[PET-OMat-S+D3(BJ) (machine-learned potential)] C2H12Ga2N2 in P21/c, no. 14, under 4 GPa: lowest optical phonon at the zone centre (negative if imaginary) = 50.43 cm⁻¹
[r2SCAN] FeNi5Al in P4/mmm, no. 123 (remark: not the ground state; doubtful): shear modulus (Hill average) = 60.84 GPa, Young's modulus (Hill average) = 162.5 GPa, elastic constant C11 = 289.2 GPa, elastic constant C12 = 72.39 GPa, elastic constant C13 = 146.7 GPa, elastic constant C33 = 179.5 GPa
[MACE-MPA-0 (machine-learned potential)] Ca3Hg in Cmcm, no. 63: energy of formation = -0.32 eV/atom; vs measured: Ca3Hg (Pnma): formation enthalpy -118 kJ/mol (298 K, Knudsen effusion mass spectrometry)
[HSEsol] CdHg3S3Te in R3m, no. 160: calculated smallest direct gap = 0.390 eV
[PBEsol] LaHfBiO6 in P312, no. 149 (remark: without LO-TO splitting): top optical phonon = 631 cm-1
[PET-OMAD-S (machine-learned potential)] InGaAl5As7 in R3m, no. 160, lattice parameters set to InGaAl5P7 values: elastic constant C44 = 26.69 GPa, Poisson's ratio (Hill average) = 0.365, longitudinal speed of sound in a polycrystal = 5.578 km/s, transverse speed of sound in a polycrystal = 2.572 km/s, elastic Debye temperature = 312.4 K
[LDA] Pt2PdSe6 in P-31m, no. 162, P-31m ordering, 33% unlike pairs: density of states within about 0.4 eV of the Fermi level = 0.343 states/eV per atom
[PET-MAD-S 1.6 (machine-learned potential)] InGa3PSb3 in Amm2, no. 38, under biaxial strain of -3% in the (100) plane: energy relative to the unstrained cell = 17.83 meV/atom, mean in-plane stress, positive in tension = -3.544 GPa
[PBEsol] hexalithium uranate (Li6UO6) in R-3m, no. 166, under biaxial strain of +3% in the (0001) plane: energy relative to the unstrained cell = 11.21 meV/atom, mean in-plane stress, positive in tension = 5.051 GPa
[r2SCAN] ZnN6 in C2, no. 5 (remark: doubtful): mean electron mass = 1.38 m_e
[PBEsol] BaYMn4P4 in P4/mmm, no. 123, under 6 GPa: density of states within about 0.2 eV of the Fermi level = 0.746 states/eV per atom, spin polarisation near the Fermi level = -28.91 %, largest spin moment on one atom = 1.312 μB, magnetocrystalline anisotropy (positive for an easy axis) = 0.086 meV/atom, magnetocrystalline anisotropy per volume (positive for an easy axis) = 0.913 MJ/m³, orbital moment of the most magnetic element = 0.013 μB
[r2SCAN] Hf2In2C in R-3m, no. 166, (0001)-plane biaxial strain: +3%, cell clamped out of plane: calculated band gap = 0.00 eV
[OFR2] Hf4TiMo in Amm2, no. 38: density of states within about 0.2 eV of the Fermi level = 1.145 states/eV per atom
[HSE06+D3(BJ)] C4H5N2O3P in P21/c, at 1 GPa (remark: doubtful): hole mass (harmonic mean over directions) = 2.191 m_e
[PBEsol] Sr4Sn3O10 in I4/mmm, no. 139, under biaxial strain of +1.6% in the (100) plane: hole mass (harmonic mean over directions) = 1.247 m_e, energy relative to the unstrained cell = 6.185 meV/atom, mean in-plane stress, positive in tension = 4.549 GPa
[vdW-DF-C09] PdAg6 in R-3m, no. 166 (remark: doubtful: it includes the strain energy of another functional's geometry): energy of formation = -0.01 eV/atom
[rVV10] C22H10Cl4N2 in P-1, no. 2, under 2 GPa: volume = 10.9 Å³/atom; vs measured: C22H10Cl4N2 (P-1) at ambient pressure: volume 12.57 Å³/atom (174 K, diffraction)
[HSE06] RuIr3 in Pm-3m (remark: doubtful): mean Fermi velocity = 9.018 10⁵ m/s
[r2SCAN] Fr3KBr4 in Cmmm, no. 65, -3% [010] uniaxial strain: calculated band gap = 4.30 eV
[BEEF-vdW] Cd2ScPd3 in P4/mmm, no. 123: bulk modulus = 100 GPa
[TM] BaMgAg2As2O8 in P-3, no. 147 (remark: doubtful: it includes the strain energy of another functional's geometry): energy of formation = -1.66 eV/atom
[PBEsol] Ti6AlPb in P-6m2, no. 187: volume = 17.1 Å³/atom
[LDA] InAl3S4 in P63mc, no. 186, under biaxial strain of +3% in the (0001) plane: calculated band gap = 1.16 eV
[WC] Al5P2As3 in I-4m2, no. 119: calculated smallest direct gap = 1.420 eV
[r2SCAN] PdNi2AuIn2 in Cmmm, no. 65: density = 10.14 g/cm³, mean distance to the nearest neighbour = 2.618 Å, lattice constant a = 5.492 Å, lattice constant b = 8.896 Å, lattice constant c = 4.359 Å, mean distance from the Au site to its 6 nearest neighbours = 2.658 Å
[rSCAN] Hf3ScAs2 in P-4m2, no. 115 (remark: doubtful: it includes the strain energy of another functional's geometry): energy of formation = -0.80 eV/atom
[mBEEF] CuAl2-type dimolybdenum boride, (100)-plane biaxial strain: +3%, cell clamped out of plane: density of states within about 0.2 eV of the Fermi level = 0.657 states/eV per atom
[HSE12] CaLaPt2Si4 in Amm2, no. 38, lattice parameters set to CaLaNi2Si4 values: calculated band gap = 0.00 eV
[rSCAN] InPS3Se in P1, no. 1 (remark: doubtful): mean electron mass = 0.38 m_e
[PET-MAD-S 1.6 (machine-learned potential)] Hf4InSn in Cmmm, no. 65 (remark: without LO-TO splitting): top optical phonon = 169 cm-1
[PET-OMat-S (machine-learned potential)] Mn3S2Se in P63mc, no. 186: energy of formation = -0.47 eV/atom
[r2SCAN] Hf5C3P2 in R-3m, no. 166: energy of formation = -1.25 eV/atom